First-principles data

DSH gives C13H12N2O2 [P-1] (at 3 GPa) a calculated band-gap energy of 4.79 eV.
r²SCAN+D3(BJ) gives Mo3S2Se4 [Cm] a volume of 19.5 Å3/atom.
PBEsol predicts that FePd3Ag [Cmcm] has a bulk elastic modulus of 181 GPa.
HISS gives silver gallium disulfide [R-3m] (strained +0.75% in shear between [11-20] and [1-100]) a calculated band-gap energy of 2.09 eV. In the lab, unstrained AgGaS2 (I-42d) shows a band gap of 2.75 eV (298 K).
OFR2 gives Nb3B4 [Immm] a heat of formation of -0.81 eV/atom.
HSE06 predicts that IrCoRhAl4 [Amm2] (+2% biaxial strain in the (001) plane, other dimensions held) has a calculated band-gap energy of 0.00 eV.
PBEsol predicts that SmRhP [I4_1md] has a volume of 18.9 Å3/atom.
BLYP gives L10 TiRh a volume of 15.6 Å3/atom. As measured, it has a volume of 14.60 Å³/atom (diffraction).
AM05 predicts that Mg2Cd3SeTe4 [Cm] (remark: doubtful: it includes the strain energy of another functional's geometry) has a heat of formation of -0.54 eV/atom.
PET-OMAD-S (machine-learned potential) predicts that Al7AsSb6 [I-4m2] (remark: without LO-TO splitting) has a highest-frequency Γ mode without LO–TO splitting of 341 1/cm.
PBEsol gives Si3GeC2 [Cmc2_1] (+1% [100] uniaxial strain, lateral dimensions fixed) a calculated Eg (direct) of 1.382 eV.
PET-MAD-S 1.6 (machine-learned potential) gives Cs3AsF6 [Fm-3m] a heat of formation of -2.66 eV/atom.
r2SCAN predicts that CrFePt6 [P4/mmm] (ε_biax = +1.6% in the (110) plane, all other strains zero) has an average DOS within approximately ±0.2 eV of the Fermi level of 1.017 states/eV per atom, a spin polarisation in the vicinity of the Fermi level of 35.67 %, a largest on-site spin moment of 3.573 μ_B, a strain energy per atom of 11.86 meV/atom and an average in-plane normal stress (+ tensile, − compressive) of 7.693 GPa.
PET-OMat-S (machine-learned potential) gives La2Co2NiPt [Pmma] (Pmma configuration, 0% heteroatomic pairs) a volume of 20.3 Å3/atom.
r²SCAN+D3(BJ) gives elemental nitrogen [P2_1] a length of lattice vector a of 3.492 Å, a lattice constant b of 6.502 Å, a cell length c of 3.791 Å, a density of 1.197 g/cm³, a nearest-neighbor distance averaged over all atoms of 1.107 Å and a lattice angle β of the conventional cell of 115.5 deg. As measured, N2 (solid) has a density of 1 g/cm³.
PBEsol+DMFT gives cubic perovskite BaMoO3 [Pm-3m] a largest long-lived d-shell local moment in the paramagnetic state of 0.448 μ_B, a maximum short-time (τ = 0) d-shell moment of 1.775 μ_B and a quasiparticle mass renormalization of 1.487.